First-principles data

zinc blende boron monophosphide (-1.2% biaxial strain in the (001) plane) was studied in PET-OMat-S (machine-learned potential), where its volume equals 11.5 Å³/atom. Experiment gives unstrained BP (F-43m) a volume of 11.68 Å³/atom (diffraction).
trigonal C2 N1 Ta1 Zr2 (#164) was studied in PBEsol, where its volume equals 11.8 Å³/atom.